F8 Pb3 Sr1 in Pm-3m, no. 221 by PBEsol → ε(0) 21.7
Al1 In1 N2 in R-3m, no. 166, at the lattice parameters of ScAlN2 by PBEsol → B0 284 GPa
C3 Hf2 Zr1 in P-3m1, no. 164 by PBEsol → lattice parameter a 3.272 Å, c-axis length 8.014 Å, theoretical density 10.82 g/cm³, average distance from each atom to its closest neighbor 2.310 Å
tetragonal TiH2 by PBE → electronic density of states near the Fermi level (within about 0.2 eV) 0.379 states/eV per atom
Al1 Cu2 Ni1 in F-43m, no. 216 by WC → ΔEf -0.30 eV per atom
ZnSiN2 in R3m, +4.5% biaxial strain in the (11-20) plane, other dimensions held by PET-OMAD-S (machine-learned potential) → strain energy 50.72 meV/atom, direction-averaged in-plane stress σip (positive for tension) 15.12 GPa
L21 TiRu2Al, at the lattice parameters of WRu2Al by WC → mean magnitude of the group velocity on the Fermi surface 3.327 10⁵ m/s
delafossite CuGaO2, at 20 gigapascals by PET-OMAD-S (machine-learned potential) → G_Hill 46.45 GPa, aggregate Young's modulus Y (VRH) 131.2 GPa, stiffness matrix element C11 330.4 GPa, stiffness matrix element C12 158.2 GPa, stiffness matrix element C13 178.0 GPa, stiffness matrix element C33 680.8 GPa
zinc-blende MgSe in F-43m, no. 216 by PW91 (remark: doubtful: it includes the strain energy of another functional's geometry) → total energy with respect to the NaCl-type structure -15.40 meV/atom
B2 Ta1 Zr1 in P4/mmm, no. 123 by MACE-MPA-0 (machine-learned potential) → lowest ω_opt(Γ) (< 0 if imaginary) 137.8 1/cm
quartz (SiO2) in P3121, no. 152 by PET-OMAD-S (machine-learned potential) → lowest ω_opt(Γ) (< 0 if imaginary) 121.0 1/cm
vacancy-ordered double perovskite Cs2TiCl6, under biaxial strain of +0.8% in the (001) plane by PBEsol → calculated direct gap Eg,dir 2.245 eV
Al2 Ga1 N3 in I-4m2, no. 119 by r2SCAN (remark: doubtful) → directionally averaged hole effective mass (harmonic mean) 0.598 m₀
Al2 Rh1 Ru1 in P4/mmm, no. 123, superlattice with 1/1 periodicity by revPBE → volume per atom 13.7 Å³/atom
In1 N1, under biaxial strain of +1.2% in the (0001) plane by GFN1-xTB (tight binding) → volume per atom 17.7 Å³/atom [measured: unstrained In1 N1 (P63mc): volume 15.39 Å³/atom (diffraction)]
bcc Rb by SevenNet-0 (machine-learned potential) → volume per atom 102.1 Å³/atom [measured: volume 87.10 Å³/atom (5 K, diffraction)]